First-principles data

crystal & space group & system & method & result & expt. \\
\hline
fluorite-type LuH2 & Fm-3m & at 4 GPa & DFT-PBEsol & lattice constant a 4.896 Å; ρ 10.02 g/cm³; average distance from each atom to its closest neighbor 2.120 Å; shortest center-to-vertex distance in the Lu coordination polyhedron 2.120 Å; longest Lu bond length in the first coordination shell 2.120 Å; dilatation ΔV/V -3.715 % & LuH2 (fluorite, Fm-3m) at ambient pressure: a = 5.034 Å (298 K), density 9.22 g/cm³ \\
rutile iridium(IV) oxide & - & +0.8% biaxial strain in the (001) plane & DFT-PBEsol & lattice constant a 4.507 Å; unit-cell edge length c 3.137 Å; ρ 11.68 g/cm³; average distance from each atom to its closest neighbor 1.962 Å; shortest center-to-vertex distance in the O coordination polyhedron 1.962 Å; longest O bond length in the first coordination shell 1.990 Å & unstrained IrO2 (rutile, P42/mnm): a = 4.49, c = 3.14 Å; unstrained IrO2 (tetragonal, P42/mnm): density 11.7 g/cm³ (298 K) \\
gallium aluminum nitride GaAlN$_{2}$ & P4/mmm, #123 & at 10 GPa & DFT-PBEsol & lattice constant a 2.891 Å; unit-cell edge length c 4.092 Å; ρ 6.056 g/cm³; average distance from each atom to its closest neighbor 2.044 Å; shortest center-to-vertex distance in the Al coordination polyhedron 2.044 Å; longest Al bond length in the first coordination shell 2.046 Å & - \\
rock-salt HfN & Fm-3m & at 3 GPa & DFT-PBEsol & lattice constant a 4.475 Å; ρ 14.26 g/cm³; average distance from each atom to its closest neighbor 2.238 Å; shortest center-to-vertex distance in the N coordination polyhedron 2.238 Å; longest N bond length in the first coordination shell 2.238 Å; dilatation ΔV/V -1.000 % & HfN (Fm-3m) at ambient pressure: density 13840 kg/m³, or 13.84 g/cm³; HfN (rock-salt, Fm-3m) at ambient pressure: a = 4.525 Å \\
wurtzite zinc monoxide & P6$_{3}$mc, #186 & -1% uniaxial strain along [0001] & DFT-PBEsol & lattice constant a 3.249 Å; unit-cell edge length c 5.173 Å; ρ 5.716 g/cm³; average distance from each atom to its closest neighbor 1.972 Å; shortest center-to-vertex distance in the Zn coordination polyhedron 1.972 Å; longest Zn bond length in the first coordination shell 1.979 Å & unstrained ZnO (wurtzite, P63mc): a = 3.249, c = 5.207 Å (298 K, natural zincite); unstrained ZnO (zincite, P63mc): density 5.7 g/cm³ \\
potassium zinc arsenide KZnAs & P-6m2, #187 & - & DFT-PBEsol & lattice constant a 4.187 Å; unit-cell edge length c 5.141 Å; ρ 3.816 g/cm³; average distance from each atom to its closest neighbor 2.788 Å & - \\
LiBSiO$_{4}$ & I-4, #82 & at 15 GPa & DFT-PBEsol & lattice constant a 4.220 Å; unit-cell edge length c 6.614 Å; ρ 3.098 g/cm³; average distance from each atom to its closest neighbor 1.538 Å; shortest center-to-vertex distance in the B coordination polyhedron 1.454 Å; longest B bond length in the first coordination shell 1.454 Å & LiBSiO4 (I-4) at ambient pressure: a = 4.379, c = 6.778 Å (single crystal, single-crystal diffraction) \\
delafossite silver indium oxide & - & -0.5% biaxial strain in the (0001) plane & DFT-PBEsol & lattice constant a 3.258 Å; unit-cell edge length c 18.88 Å; ρ 7.308 g/cm³; average distance from each atom to its closest neighbor 2.092 Å; shortest center-to-vertex distance in the In coordination polyhedron 2.169 Å; longest In bond length in the first coordination shell 2.169 Å & unstrained AgInO2 (R-3m): a = 3.277, c = 18.878 Å (diffraction) \\